First-principles data

compound	symmetry	system	theory	remark	result	expt.
alpha-Sn	Fd-3m	-	r2SCAN+rVV10	-	lattice parameter along the a axis 6.533 angstrom	a = 6.49 Å (α (grey, cubic))
green phase BaGd2CuO5	-	-	PBE+D3	-	E_f -2.7 eV per atom	-
K2CuGa3Se6	C2/c	cell and ions relaxed in r2SCAN+rVV10	r2SCAN+rVV10 with independent particles and HSE06's gap, where absorption reaches 1 per μm	-	theoretical optical gap 2.47 eV	-
rutile SnO2	P42/mnm	-	MS2	-	volume per atom 12 Å^3/atom	volume = 11.91 Å³/atom (diffraction)
pyrochlore La2Zr2O7	-	-	optB86b-vdW	-	E_f -3.7 eV per atom	formation enthalpy = -4102 kJ/mol (powder, 298 K, high-temperature oxide melt drop solution calorimetry)
crednerite CuMnO2	-	-	r2SCAN+rVV10	-	lattice parameter along the a axis 5.536 angstrom; b lattice parameter 2.863 angstrom; c-axis length 5.864 angstrom; lattice parameter β 103.69 °	a = 5.592, b = 2.883, c = 5.892 Å (on the paper's own axes)
CdCl2	R-3m	-	MS2	-	lattice parameter along the a axis 3.847 angstrom; c-axis length 18.774 angstrom	a = 3.854 Å (CdCl2 type)
γ-InSe	-	-	r2SCAN0	-	lattice parameter along the a axis 4.022 angstrom; c-axis length 26.001 angstrom	a = 4 Å (rhombohedral, X-ray diffraction)
KAg2SbS3	P-1	-	HSE06	-	volume per atom 26 Å^3/atom	volume = 24.70 Å³/atom (293 K, diffraction)
LaV2Al20	Fd-3m	-	LDA	-	longitudinal sound speed c_l 7.28 km/s; transverse acoustic velocity 4.32 km/s; Debye characteristic temperature 563 K	Debye temperature = 430 K (CeCr2Al20-type cubic, powder, calorimetric, heat capacity)
α-CsCl	-	-	rVV10	-	bulk modulus B 22 GPa	bulk modulus = 18.27 GPa (CsCl structure, 298 K, from single-crystal elastic constants)
Ag2In2GeSe6	Cc	-	r2SCAN+D3	-	lattice parameter along the a axis 12.760 angstrom; b lattice parameter 7.517 angstrom; c-axis length 12.710 angstrom; lattice parameter β 109.65 °	a = 12.692, b = 7.492, c = 12.644 Å (on the paper's own axes)
alpha-quartz-type GaAsO4	P3121	-	r2SCAN+D4, Reuss's bound, as under hydrostatic pressure	-	bulk modulus B 38 GPa	-
TiAu2	I4/mmm	-	r2SCAN	-	lattice parameter along the a axis 3.435 angstrom; c-axis length 8.588 angstrom	a = 3.419 Å
rock salt CsF	-	-	PBE+D3	of the electrons alone, at long wavelengths	RI 1.53; birefringence Δn 0.000	refractive index = 1.478 (291 K)
LaCuOS	P4/nmm	-	PBEsol	-	volume per atom 16 Å^3/atom	volume = 17.00 Å³/atom (diffraction)
P2Se5	P21/c	-	HSE06+D3	-	theoretical band gap E_g 1.9 eV	-
CaI2	P-3m1	-	rev-vdW-DF2	-	theoretical direct gap E_g^dir 4.07 eV	-
Sr	Fm-3m	-	r2SCAN0	-	lattice parameter along the a axis 6.154 angstrom	a = 6.087 Å (293 K)
zincite (ZnO)	-	-	AM05	-	longitudinal sound speed c_l 5.87 km/s; transverse acoustic velocity 2.72 km/s; Debye characteristic temperature 400 K	longitudinal speed of sound = 6.4 km/s (zincite), transverse speed of sound = 2.73 km/s (303 K), Debye temperature = 416 K (wurtzite, extrapolated to 0 K)
galena (PbS)	-	cell and ions relaxed in r2SCAN+rVV10	r2SCAN+rVV10 with independent particles and HSE06's gap	-	optical permittivity ε_opt 13.7	electronic permittivity = 17.2 (NaCl type, 300 K)
2H-WSe2	P63/mmc	-	SCAN	-	volume per atom 21 Å^3/atom	volume = 20.26 Å³/atom (diffraction)
beta-Bi2Mo2O9	-	-	r2SCAN+D4	-	E_f -1.9 eV per atom	-
DyFeO3	Pnma	-	r2SCAN0	4f moments left out	spin contribution to the Fe magnetic moment 4.06 μB	-
rock salt LiBr	-	-	PBE+D3	-	lattice parameter along the a axis 5.379 angstrom	a = 5.5 Å (rock-salt, powder X-ray diffraction)
Bi2CdS4	C2/m	-	MS2	-	theoretical band gap E_g 1.6 eV	-
ReB4	P63/mmc	-	PBE0	-	E_f -0.2 eV per atom	-
strontianite (SrCO3)	-	-	MACE-MPA-0 (a learned potential that was trained on PBE), at its own relaxed structure and not DFT's	-	volume per atom 13 Å^3/atom	volume = 12.95 Å³/atom (diffraction)
K4Si23	Pm-3n	-	r2SCAN+D4	-	volume per atom 20 Å^3/atom	volume = 20.24 Å³/atom (diffraction)
MgFe2O4	Imma	-	PBEsol	-	shear modulus (isotropic average) 69.6 GPa; effective isotropic Young modulus Y 183 GPa; Poisson coefficient ν in the isotropic approximation 0.311	MgFe2O4 (alloy, Fd-3m): shear modulus = 80.1 GPa (ultrasonics at 300 MPa)
GdPt	Pnma	-	HSE06	-	lattice parameter along the a axis 7.122 angstrom; b lattice parameter 4.562 angstrom; c-axis length 5.600 angstrom	a = 7.088, b = 4.499, c = 5.591 Å (polycrystal, diffraction, on the paper's own axes)
AlVTe2O8	P21/c	-	r2SCAN+D4	-	E_f -2.0 eV per atom	-